Computed values

ordered Ta₀.₈Nb₀.₂C (space group C2/m)
functional: PET-OMAD-S (machine-learned potential)
minimum optical phonon frequency ω_min at the Γ point (imaginary modes negative): 86.99 cm-1

Mg₂Sc (space group P6₃/mmc), (10-10) surface, 11.1 Å slab
functional: r2SCAN
work function: 3.52 eV

La₂Au₂SnAs (space group P-6m2), (11-20) surface, 4.7 Å slab
functional: PBEsol
work function: 3.85 eV

NaNdS₂ (space group R-3m), (11-20) surface, 4.1 Å slab
functional: PBE
surface energy σ: 0.60 J m-2

ordered GeS₀.₅Se₀.₅ (space group P2₁/m), two-dimensional structure, 3-layer
functional: WC
IP: 4.91 eV
experimental value: GeS0.5Se0.5 (alloy, Pnma): ionisation energy 5.6 eV (XPS)

BaSr₂Sn₃O₉ (space group P-3m1)
functional: rigid-ion Morse (force field)
volume: 13.7 Å³/atom

Ta3MoGe4Si4 (space group I4mm)
functional: PBE
E_f: -0.27 eV per atom

hcp Ru (space group P63/mmc), (0001) surface, 4.3 Å film
functional: PBEsol
surface energy σ: 2.92 J m-2

Hf₄PtS₈Se₂, two-dimensional structure
functional: PBEsol
remark: doubtful: it includes the strain energy of another functional's geometry
E_f: -1.28 eV per atom

vacancy-ordered double perovskite cesium hexachlorotungstate(IV), Se-for-Cl substitution (Se_Cl), 1 out of 24
functional: PBEsol
cell length a: 10.16 angstrom
mean separation between the doped site and its nearest neighbour (NN): 2.295 angstrom
relative change in volume per atom: 0.767 %

ordered Mg₀.₅Cd₀.₅S₀.₅Se₀.₅ (space group P3m1), (11-20) surface, 6.3 Å slab
functional: r2SCAN
IP: 6.40 eV

M'-yttrium tantalate (space group P2/c), neutral interstitial H (Hᵢ), 24-atom supercell, elemental reference states
functional: RPBE
remark: doubtful: it includes the strain energy of another functional's geometry
E_f: 2.43 eV

selenium disulfide (SeS₂) (space group C2)
functional: PBE+D3(BJ)
avg. distance from Se to its 2 NNs: 2.269 angstrom
avg. distance from S to its 2 NNs: 2.168 angstrom

β-gallium oxide, (100) surface, 17.9 Å slab
functional: PBE
remark: doubtful: it includes the strain energy of another functional's geometry
surface energy σ: 0.43 J m-2

LaAg₂ (space group Fd-3m)
functional: PBE
remark: doubtful
N(E) within ~0.4 eV of EF: 0.993 states/eV per atom

W3MoSi8 (space group Pmmm), Ge substituting for Si (next to 5 Si and 5 W), 1 in 16
functional: PBE
substitutional energy: 0.77 eV

zinc-blende Sn₀.₅Ge₀.₅
functional: PBE
E_f: 0.02 eV per atom

hexagonal lanthanum oxide, (11-20) surface, 9.8 Å slab
functional: HSE06@PBE
E_vac − E_CBM: 0.95 eV
experimental value: La2O3 (P-3m1): electron affinity 1.9 eV

HfPtSe₄ (space group P-3m1), P-for-Se substitution (P_Se) (next to 3 Pt), 1 out of 16
functional: LDA
N(E) within ~0.4 eV of EF: 0.234 states/eV per atom

alpha-cristobalite-like carbon dioxide (space group P4₁2₁2), (101) surface, 9.9 Å slab
functional: r2SCAN
IP: 9.82 eV

In4Al4S3Se5 (space group Pm)
functional: PET-OMAD-S+D3(BJ) (machine-learned potential)
volume: 24.3 Å³/atom

Sr2MgWO6 (space group I4/m), (100) surface, 11.3 Å film
functional: SevenNet-0 (machine-learned potential)
surface energy σ: 1.22 J m-2

ordered Hf₀.₅Zr₀.₂₅Ti₀.₂₅O₂ (space group C222), S-for-O substitution (S_O) (next to 1 Hf, 1 Ti and 1 Zr), 1 out of 32
functional: PBEsol
remark: doubtful
substitutional energy: 4.06 eV

TaNbC (space group C2/m), neutral antisite Ta on the Nb sublattice (Ta_Nb), +1.5% biaxial strain in the (11-20) plane, 24-atom supercell
functional: PBE
average displacement of first-nearest-neighbor atoms away from the defect site: -0.009 angstrom
maximum atomic displacement in the host lattice: 0.011 angstrom

SnBi (space group I-4m2), (100) surface, 12.4 Å film
functional: PBEsol
N(E) within ~0.2 eV of EF: 0.506 states/eV per atom

ordered BeCd₀.₅Zn₀.₅Te₁.₅Se₀.₅ (space group Cm), (010) surface, 4.1 Å slab
functional: r2SCAN
IP: 5.83 eV

ordered Mg₀.₂₅Zn₀.₇₅O (space group P3m1), N-for-O substitution (N_O) (site 1 of 4), 1 out of 16
functional: PBE
cell length a: 3.284 angstrom
c lattice constant: 10.54 angstrom
mean dopant–neighbour distance over the 4 closest atoms: 1.985 angstrom
relative change in volume per atom: 0.114 %

BaZnOSe (space group Pm)
functional: MACE-MPA-0 (machine-learned potential)
E_f: -1.71 eV per atom

magnesium oxide (MgO) (space group F-43m), (110) surface, 6.5 Å slab
functional: MACE-MPA-0 (machine-learned potential)
surface energy σ: 1.39 J m-2
experimental value: MgO (phase not stated): surface energy 1.2 J/m² (single crystal, 77 K, approximate mean effective surface energy to initiate cleavage, pre-cracked and tested at -196 C, double-cantilever beam cleavage)

TiS2 (space group P63/mmc), sheet, 4 layers
functional: HSE06
IP: 6.75 eV

ordered In₀.₅Ga₀.₅N (space group Pmn2₁)
functional: HSE06@PBE
calculated Eg (direct): 1.490 eV
experimental value: In0.5Ga0.5N (alloy, wurtzite, P63mc): band gap 1.75 eV (film, 295 K, optical absorption)

KTiZr2O6 (space group Amm2)
functional: r2SCAN
total magnetic moment per atom: 0.10 Bohr magnetons per atom